## MgIn in P4/mmm
PBE results
formation energy: -0.1 eV per atom

## Hf2CuAuGa2 in #115
PBE results
formation energy: -0.4 eV per atom

## Cs3SF in #62
PBE results
formation energy: -1.7 eV per atom

## V2Al in Immm
r2SCAN results
formation energy: -0.3 eV per atom

## W7Al in Im-3m
r2SCAN results
formation energy: 0.1 eV per atom

## BeCO3 in #40
PBE0 results
formation energy: -2.0 eV per atom
experiment: BeCO3 (phase not stated): formation enthalpy -1025.1 kJ/mol (298.15 K)

## VOs2 in P-6
r2SCAN results
formation energy: -0.1 eV per atom

## Hf2TaO6Br in #63
r2SCAN+rVV10 results
formation energy: -3.1 eV per atom

## Ca2CuFeN2 in #132
HSE06 results
formation energy: -0.6 eV per atom

## TcMn2P2 in #137
r2SCAN results
formation energy: -0.5 eV per atom

## NpOSe in P4/nmm
r2SCAN results
formation energy: -2.7 eV per atom

## CaNi5GaSi2 in Cmcm
r2SCAN results
formation energy: -0.5 eV per atom

## K3TiCl2F4 in #123
r2SCAN+U results
formation energy: -3.0 eV per atom

## Rb2CuTaSe4 in #70
r2SCAN results
formation energy: -1.1 eV per atom

## K5AuSb2 in #59
r2SCAN+rVV10 results
formation energy: -0.4 eV per atom

## TlAgHgSe3 in #8
r2SCAN+rVV10 results
formation energy: -0.2 eV per atom

## KZnSb in P63/mmc
optB86b-vdW results
formation energy: -0.4 eV per atom

## BaPtAs in #194
r2SCAN results
formation energy: -1.1 eV per atom

## ZrO2 in #29
HSE06 results
formation energy: -3.6 eV per atom
experiment: ZrO2 (phase not stated): formation enthalpy -1096.7 kJ/mol

## B-type Sc2O3
r2SCAN results
formation energy: -3.8 eV per atom
experiment: Sc2O3 (Ia-3): formation enthalpy -1906.7 kJ/mol (298 K)

## Cu4SiAs3P5 in #1
HSE06 results
formation energy: -0.1 eV per atom

## ErRh3Ir3Ge4 in #187
r2SCAN results
formation energy: -0.7 eV per atom

## HfPtSi in #189
r2SCAN results
formation energy: -1.1 eV per atom

## Li5Ti4F18 in #148
r2SCAN results
formation energy: -3.4 eV per atom

## CsAuCl2 in Pa-3
r2SCAN results
formation energy: -1.3 eV per atom

## γ-Ag2WO4
r2SCANh results
formation energy: -1.4 eV per atom
experiment: Ag2WO4 (phase not stated): formation enthalpy -221.2 kcal/mol, or -1.37 eV/atom (298 K)

## Cs2BeCrBr6 in #11
r2SCAN+rVV10 results
formation energy: -1.5 eV per atom

## LiCrSe2 in P63mc
r2SCAN results
formation energy: -1.1 eV per atom

## LiAg2Se2 in #164
r2SCAN results
formation energy: -0.4 eV per atom

## Sr4GeSb4 in #218
r2SCAN results
formation energy: -1.0 eV per atom

## NaHF2 in #62, no spin
PBE results
formation energy: -2.2 eV per atom
experiment: NaHF2 (R-3m): formation enthalpy -920.5 kJ/mol (298.15 K, evaluated thermochemical table)

## Ta4WPt2Ge in I4/mcm
r2SCAN results
formation energy: -0.4 eV per atom